Computed values

Within HSE, orthorhombic HfSiC<sub>2</sub> [Pmc2<sub>1</sub>] ((001) biaxial strain, ε = -1.2%) is found to have a longest distance from C to its first shell of neighbours of 2.097 Å and a strain normal to the (001) plane of 1.459 %.
Within GGA-PBEsol, NaC2Se2 [C2/m] (remark: doubtful) is found to have a mean electron effective mass of 1.58 electron masses.
trigonal ordered TiS<sub>1.25</sub>Te<sub>0.75</sub> [P3m1] was studied in rVV10, where its volume equals 22.9 Å³ per atom.
Within LAK, cubic AgCuSb [F-43m] ((001) biaxial strain, ε = -3%) is found to have a volume of 20.7 Å³ per atom.
Within HSE, orthorhombic ordered Mg<sub>0.25</sub>Cd<sub>0.5</sub>Zn<sub>0.25</sub>S<sub>0.25</sub>Te<sub>0.75</sub> [Amm2] is found to have a calculated band gap of 1.21 eV.
cubic HfFeIrTl [F-43m] was studied in MACE-MPA-0 (machine-learned potential), where its longitudinal speed of sound in a polycrystal equals 3.898 km/s, its transverse speed of sound in a polycrystal equals 1.907 km/s and its elastic Debye temperature equals 248.8 K.
Within GGA-PBEsol, rhombohedral CsRb<sub>2</sub>BiF<sub>6</sub> [R3] is found to have a calculated smallest direct gap of 4.909 eV.
tetragonal AuLiCuPSe<sub>4</sub> [I-4] (+0.5% axial strain in the [001] direction) was studied in HSE, where its volume equals 22.4 Å³ per atom.
Zr2Sn [P63/mmc] was studied in WC (remark: doubtful), where its density of states within about 0.2 eV of the Fermi level equals 0.396 states/eV per atom.
orthorhombic trititanium tetranitride (Ti<sub>3</sub>N<sub>4</sub>) [Pnma] was studied in HSE12, where its volume equals 9.8 Å³ per atom.
Within HSE03, MoP [P-6m2] is found to have a lowest optical phonon at the zone centre (negative if imaginary) of 416.4 cm⁻¹.
Mg3BN3 [P4/mmm] (at 4 GPa) was studied in PET-MAD-S 1.6 (machine-learned potential), where its volume equals 10.4 Å³ per atom. Measurements on Mg3BN3 (P63/mmc) at ambient pressure find a volume of 12.46 Å³/atom (diffraction).
Within GGA-PBEsol, tetragonal SrRhSn [P4/nmm] (remark: without LO-TO splitting) is found to have a highest zone-center phonon frequency of 195 cm⁻¹.
BiAlO2S [P4mm] was studied in DFT-LDA, where its volume equals 15.0 Å³ per atom.
trigonal SrMg<sub>7</sub>O<sub>8</sub> [P3m1] was studied in r²SCAN, where its lowest optical phonon at the zone centre (negative if imaginary) equals 107.7 cm⁻¹, its mean electronic relative permittivity equals 2.941, its long-wavelength refractive index (mean over directions) equals 1.715 and its birefringence (extraordinary less ordinary index) equals 0.003.
cubic K<sub>2</sub>YO<sub>6</sub>I [Fm-3m] ((001) biaxial strain, ε = +2%) was studied in r²SCAN, where its volume equals 14.4 Å³ per atom.
rhombohedral Au<sub>3</sub>B<sub>2</sub> [R-3c] was studied in HISS+SOC, where its density of states within about 0.2 eV of the Fermi level equals 0.218 states/eV per atom.
tetragonal Mo<sub>4</sub>GaGe [P4/mmm] was studied in r²SCAN, where its density equals 9.586 g/cm³, its mean distance to the nearest neighbour equals 2.685 Å, its lattice constant a equals 3.231 Å, its lattice constant c equals 8.730 Å and its mean distance from the Mo site to its 14 nearest neighbours equals 2.883 Å.
Ta5NbCN2 [P3m1] was studied in WC, where its calculated band gap equals 0.00 eV.
Within GGA-PBEsol, cubic RhAsSe [P2<sub>1</sub>3] ((111) biaxial strain, ε = -1.5%) is found to have a lowest optical phonon at the zone centre (negative if imaginary) of 124.1 cm⁻¹, a mean electronic relative permittivity of 20.83 and a long-wavelength refractive index (mean over directions) of 4.564.
monoclinic PbCdBr<sub>2</sub>I<sub>2</sub> [C2/m] was studied in DFT-LDA, where its lowest optical phonon at the zone centre (negative if imaginary) equals 32.68 cm⁻¹.
HP-bismuth sesquioxide was studied in r²SCAN, where its static dielectric constant equals 39.0. Measurements on Bi2O3 (P21/c) find a static permittivity of 18.2 (298 K, at 2 MHz).
HfZrN2 [P-3m1] was studied in SevenNet-0 (machine-learned potential), where its elastic constant C44 equals 100.5 GPa, its Poisson's ratio (Hill average) equals 0.320, its longitudinal speed of sound in a polycrystal equals 6.241 km/s, its transverse speed of sound in a polycrystal equals 3.211 km/s and its elastic Debye temperature equals 467.8 K.
monoclinic Pb<sub>2</sub>ZnO<sub>2</sub>Cl<sub>2</sub> [C2/m] was studied in M06-SX, where its calculated band gap equals 3.83 eV.